First-principles data

crystal & symmetry & lab value & method & remark & result \\
\hline
MgGeAs2 & Pna21 & - & PW91 & doubtful & conduction-band effective mass 0.07 m0 \\
cubic hafnium oxide & No. 225 & HfO2 (P21/c): formation enthalpy -1117 kJ/mol (298 K) & PW91 & - & formation energy -3.58 eV/atom \\
Ga$_{3}$N$_{2}$Sb & No. 156 & - & MACE-MPA-0 (machine-learned potential) & - & atomic volume 17.1 Å^3/atom \\
HfZrSi$_{2}$ & No. 123 & - & PBE & - & formation energy -0.64 eV/atom \\